Simulation summary

HSE06 hybrid DFT predicts that KScBr4 (Cmmm, no. 65) has a calculated smallest direct gap of 3.782 eV.
HSE06@PBE gives the (1 1 0) facet of orthorhombic tridymite (silicon dioxide) (C2221, no. 20) (t_film = 4.4 Å) a calculated smallest direct gap of 7.340 eV. In experiments on bulk SiO2 (P42/mnm), the optical gap is 8.75 eV (single crystal, 290 K, optical absorption threshold).
PBE+D3(BJ) predicts that the (010) surface of InAl4P3As2 (Cm) (6.0 Å film) has a calculated smallest direct gap of 0.698 eV.
LDA+U gives TiGeO4 (1 0 0) (Pmn21, no. 31) (t_film = 5.8 Å) a calculated smallest direct gap of 3.015 eV.
HSE06 hybrid DFT predicts that Sc3In2GaN6 (0 1 0) (C2/m, no. 12) (t_film = 9.6 Å) has a calculated smallest direct gap of 1.638 eV.
HSE06 hybrid DFT predicts that Mg4CdO5 (0 1 0) (Immm, no. 71) (t_film = 8.8 Å) has a calculated smallest direct gap of 3.511 eV.
HSE06@PBE predicts that MgZnTe2 (11-20) (P3m1, no. 156) (t_film = 4.4 Å) has a calculated smallest direct gap of 3.614 eV.
PBE+U predicts that O3-sodium cobalt oxide (11-20) (t_film = 5.8 Å) has a calculated smallest direct gap of 0.958 eV.
PBEsol+D3 gives a sheet of SnSSe (C2/m) (3 layers) a calculated smallest direct gap of 1.087 eV.
HSE06@PBE predicts that the (100) surface of PbSbO2Br (I4mm) (7.9 Å film) has a calculated smallest direct gap of 2.879 eV. In experiments on bulk PbSbO2Br (alloy, I4/mmm), the band gap is 2.67 eV (UV/Vis diffuse reflectance).
HSE06@PBE gives Cd3Se2S (0 1 0) (Cmc21, no. 36) (t_film = 11.0 Å) a calculated smallest direct gap of 2.042 eV.
PBE+D3(BJ) predicts that an ultrathin sheet of BiSbS3 (C2/m, no. 12) (1 monolayer) has a calculated smallest direct gap of 1.562 eV.
r2SCAN meta-GGA predicts that InAlSb2 (P3m1) has a calculated smallest direct gap of 0.840 eV.
HSE03 gives In3AsSb2 (1 0 0) (Imm2, no. 44) (t_film = 9.2 Å) a calculated smallest direct gap of 1.155 eV.
DFT (PBEsol) predicts that CsNa3O2 (C2/m, no. 12) has a calculated smallest direct gap of 1.418 eV.
DFT (PBE) gives the (110) surface of Na2HgO2 (I4/mmm) (9.8 Å film) a calculated smallest direct gap of 1.851 eV.
HSE06 hybrid DFT gives the (11-20) surface of Al2NP (P3m1) (6.9 Å film) a calculated smallest direct gap of 2.475 eV.
r2SCAN+rVV10 gives the (11-20) surface of ZnHgTe2 (R3m) (11.3 Å film) a calculated smallest direct gap of 1.230 eV.
DFT (PBEsol) predicts that the (100) surface of HfThSi2O8 (I-4m2) (6.9 Å film) has a calculated smallest direct gap of 4.208 eV.
PBE+D3 predicts that MgHgZn3S5 (R3m, no. 160) has a calculated smallest direct gap of 1.208 eV.
HSE06@PBE gives zirconium oxide (1 0 0) (Pca21, no. 29) (t_film = 10.6 Å) a calculated smallest direct gap of 5.640 eV. When bulk ZrO2 (monoclinic, P21/c) is measured, the smallest direct gap is 5.3 eV (electron energy loss spectroscopy).
DFT (PBE) gives beta-silicon nitride (0001) (P63/m, no. 176) (t_film = 4.4 Å) a calculated smallest direct gap of 1.295 eV. When bulk Si3N4 (cubic spinel, Fd-3m) is measured, the band gap is 4.8 eV (powder, soft X-ray absorption and emission spectroscopy).
HSEsol gives CaGa2P2 (11-20) (P63/mmc, no. 194) (t_film = 7.7 Å) a calculated smallest direct gap of 1.038 eV.
HSE06@PBE gives a thin (11-20)-oriented layer of ZnSiCS (thickness ≈ 8 Å, indices referred to the ordered cell, Se substituted for the outermost S) a calculated smallest direct gap of 1.701 eV.
HSE06@PBE gives layered α-lithium metaaluminate (11-20) (t_film = 5.6 Å) a calculated smallest direct gap of 5.136 eV.
r2SCAN+D3(BJ) predicts that indium monotelluride (R3m, no. 160) has a calculated smallest direct gap of 0.603 eV. Experimentally, InTe (I4/mcm) has a band gap of 0.22 eV (polycrystal, optical absorption).
HSE06 hybrid DFT predicts that a (010) film of AlBN2 (about 10 Å thick (on the ordered crystal's own axes)) has a calculated smallest direct gap of 3.292 eV.
DFT-LDA predicts that Si2CGe (11-20) (P3m1, no. 156) (t_film = 8.6 Å) (remark: doubtful: the gap is so narrow that the bands may be crossed or inverted) has a calculated smallest direct gap of 0.116 eV.
PBE0@PBE gives an ultrathin sheet of Ge2SSe (P21/m, no. 11) (2-layer) a calculated smallest direct gap of 2.412 eV. Measurements on bulk Ge2SSe (alloy, Pnma) find a smallest direct gap of 1.38 eV (polarised absorption and photoreflectance).
HSE06@PBE predicts that a sheet of BiInSe3 (R3m) (2 layers) has a calculated smallest direct gap of 1.450 eV.
DFT (PBE) gives MgIn2TiN4 (P-6m2) a calculated smallest direct gap of 0.576 eV.
HSE06@PBE gives Bi2Sb2SeTe5 (Pm) a calculated smallest direct gap of 0.448 eV.